Calculated properties

When SnHfS₄ (P3̄m1) (under uniaxial strain of -1.6% in the [112̄0] direction) is calculated with PET-OMAD-S+D3(BJ) (machine-learned potential), the cell volume per atom is 20.5 Å³ per atom.
We ran PBE on thallium monosulfide (I4/mcm) and found that its cell volume per atom is 25.7 Å³ per atom.
In experiments on PdMn3N (Pm-3m), the volume is 12.60 Å³/atom (diffraction). When antiperovskite PdMn₃N is calculated with PBEsol (remark: not the ground state), the cell volume per atom is 11.5 Å³ per atom.
We ran Tersoff (force field) on SiGe (R3̄m) (under biaxial strain of +1% in the (101̄0) plane) and found that its cell volume per atom is 21.6 Å³ per atom.
When ZrTiCN (P4/mmm) (under uniaxial strain of +3% in the [100] direction) is calculated with LDA, the cell volume per atom is 11.1 Å³ per atom.
When PtSb (P63/mmc) (started as wurtzite) is calculated with r²SCAN, the cell volume per atom is 24.6 Å³ per atom.
When In₄Au (C2/m) (under biaxial strain of -1% in the (100) plane) is calculated with PBEsol, the cell volume per atom is 23.6 Å³ per atom.
When Pt₃CoGeSi₃ (Pm) (under uniaxial strain of +1.5% in the [100] direction) is calculated with PBE, the cell volume per atom is 14.8 Å³ per atom.